Calculated properties

hexagonal Sn$_{3}$Lu$_{5}$ (space group P6$_{3}$/mcm, no. 193)
functional: RPBE
length of lattice vector a: 8.851 Å
cell parameter along the c axis: 6.456 Å

sulvanite VCu$_{3}$S$_{4}$ (space group P$\bar{4}$3m, no. 215)
functional: MS2
length of lattice vector a: 5.367 Å
experiment: a = 5.398 Å (cubic)

rock salt ZrC
functional: revTPSS
length of lattice vector a: 4.697 Å
experiment: a = 4.688 Å

ilmenite NiTiO3 (space group R-3)
functional: r2SCANh
length of lattice vector a: 5.015 Å
cell parameter along the c axis: 13.734 Å
experiment: a = 5.044, c = 13.819 Å (ilmenite)

LaNiO2 (space group P4/mmm)
functional: LAK
length of lattice vector a: 4.016 Å
cell parameter along the c axis: 3.403 Å
experiment: a = 3.958, c = 3.363 Å (infinite-layer tetragonal, 300 K, powder XRD)

hexagonal Co$_{3}$YB$_{2}$ (space group P6/mmm, no. 191)
functional: revTPSS
length of lattice vector a: 4.950 Å
cell parameter along the c axis: 2.985 Å
experiment: a = 5.031, c = 3.036 Å (polycrystal, powder XRD)

monoclinic TaCl$_{3}$ (space group C2/m, no. 12)
functional: DFT (r2SCAN)
length of lattice vector a: 6.210 Å
b: 9.881 Å
cell parameter along the c axis: 6.703 Å
β: 105.00 degrees

Cr3Si-type Mo$_{3}$Si
functional: r2SCAN+D3
length of lattice vector a: 4.863 Å
experiment: a = 4.888 Å (A15)

hexagonal Mo$_{5}$Ge$_{3}$ (space group P6$_{3}$/mcm, no. 193)
functional: r2SCAN+D4
length of lattice vector a: 7.398 Å
cell parameter along the c axis: 5.099 Å

wurtzite-stannite CdLi$_{2}$GeS$_{4}$
functional: vdW-DF3-opt2
length of lattice vector a: 7.767 Å
b: 6.800 Å
cell parameter along the c axis: 6.395 Å
experiment: a = 7.737, b = 6.85, c = 6.369 Å (single crystal, 295 K, single-crystal X-ray diffraction, on the paper's own axes)

InPS4 (space group I-4)
functional: DFT (PBEsol)
length of lattice vector a: 5.657 Å
cell parameter along the c axis: 8.957 Å
experiment: a = 5.6, c = 9.02 Å (structure determination)

TbInO3 (space group P63cm)
functional: revPBE
length of lattice vector a: 6.420 Å
cell parameter along the c axis: 12.451 Å
experiment: a = 6.319, c = 12.295 Å (hexagonal YMnO3 type)

orthorhombic MoO$_{3}$
functional: LAK
length of lattice vector a: 14.116 Å
b: 3.671 Å
cell parameter along the c axis: 4.006 Å
experiment: a = 13.864, b = 3.698, c = 3.958 Å (powder X-ray diffraction, on the paper's own axes)

cubic VRu$_{2}$Si (space group Fm$\bar{3}$m, no. 225)
functional: DFT (r2SCAN)
length of lattice vector a: 5.903 Å

orthorhombic Ca$_{10}$Ge$_{16}$B$_{6}$O$_{51}$ (space group Pba2, no. 32)
functional: r2SCAN+D4
length of lattice vector a: 15.078 Å
b: 26.310 Å
cell parameter along the c axis: 4.709 Å

DyCuGe (space group P63mc)
functional: vdW-DF-cx
length of lattice vector a: 4.219 Å
cell parameter along the c axis: 7.102 Å
experiment: a = 4.231, c = 7.179 Å (polycrystal, 300 K, powder XRD)

scheelite-type WSrO$_{4}$
functional: DFT (r2SCAN)
length of lattice vector a: 5.431 Å
cell parameter along the c axis: 11.930 Å
experiment: a = 5.4 Å (tetragonal)

YB6 (space group Pm-3m)
functional: HSEsol
length of lattice vector a: 4.066 Å
experiment: a = 4.08 Å (CaB6 type)

orthorhombic SbF$_{3}$ (space group Ama2, no. 40)
functional: revPBE+D3
length of lattice vector a: 7.241 Å
b: 7.528 Å
cell parameter along the c axis: 5.001 Å
experiment: a = 7.26, b = 7.46, c = 4.95 Å (diffraction, on the paper's own axes)

Cr$_{2}$GeC MAX phase
functional: HSEsol
length of lattice vector a: 3.000 Å
cell parameter along the c axis: 12.268 Å
experiment: a = 2.954, c = 12.08 Å (MAX phase)

alpha-Na2B4O7 (space group P-1)
functional: DFT (r2SCAN)
length of lattice vector a: 6.517 Å
b: 8.614 Å
cell parameter along the c axis: 10.451 Å
α: 93.11 degrees
β: 94.79 degrees
unit-cell parameter γ: 90.56 degrees

Pb4V2O4(Se2O5)(SeO3)4 (space group Fdd2)
functional: PBE+D3
remark: D3 may have made this false
length of lattice vector a: 12.390 Å
b: 25.184 Å
cell parameter along the c axis: 13.118 Å
experiment: a = 12.215, b = 25.029 Å (single crystal, 296 K, single-crystal X-ray diffraction, on the paper's own axes)

Rh2VSn (space group I4/mmm)
functional: optB86b-vdW
length of lattice vector a: 4.047 Å
cell parameter along the c axis: 7.361 Å
experiment: a = 4.062, c = 7.291 Å (tetragonally distorted Heusler)

K2FeGe3Se8 (space group P21)
functional: r2SCANh
length of lattice vector a: 7.479 Å
b: 12.699 Å
cell parameter along the c axis: 17.756 Å
β: 97.86 degrees

monoclinic W$_{18}$O$_{49}$ (space group P2/m, no. 10)
functional: rev-vdW-DF2
length of lattice vector a: 14.107 Å
b: 3.804 Å
cell parameter along the c axis: 17.793 Å
β: 110.58 degrees
experiment: a = 18.318, b = 3.783, c = 14.028 Å (diffraction structure refinement, on the paper's own axes)

Pd(IO₃)₂ (space group Pbca, #61)
functional: r2SCAN+D4
length of lattice vector a: 5.886 Å
b: 6.007 Å
cell parameter along the c axis: 14.921 Å
experiment: a = 5.839, b = 6.037, c = 15.071 Å (293 K, diffraction, on the paper's own axes)

cubic CeN (space group Fm$\bar{3}$m, no. 225)
functional: rev-vdW-DF2
length of lattice vector a: 5.034 Å
experiment: a = 5.02 Å (NaCl type)

monoclinic In$_{4}$P$_{6}$S$_{18}$ (space group P2$_{1}$/c, no. 14)
functional: BEEF-vdW
length of lattice vector a: 7.278 Å
b: 10.733 Å
cell parameter along the c axis: 18.659 Å
β: 106.99 degrees

Heusler SnHfRu$_{2}$
functional: vdW-DF-cx
length of lattice vector a: 6.377 Å

CdI2-type VCl$_{2}$
functional: r2SCAN0
length of lattice vector a: 3.614 Å
cell parameter along the c axis: 6.100 Å
experiment: a = 3.601, c = 5.835 Å (CdI2 type)

LaPt (space group Cmcm)
functional: SCAN
length of lattice vector a: 3.987 Å
b: 11.080 Å
cell parameter along the c axis: 4.508 Å
experiment: a = 3.974, b = 11.037, c = 4.558 Å (on the paper's own axes)

α-BeH$_{2}$ (space group Ibam, no. 72)
functional: DFT (PBEsol)
length of lattice vector a: 3.993 Å
b: 8.753 Å
cell parameter along the c axis: 7.540 Å
experiment: a = 4.16, b = 9.082, c = 7.707 Å (diffraction, on the paper's own axes)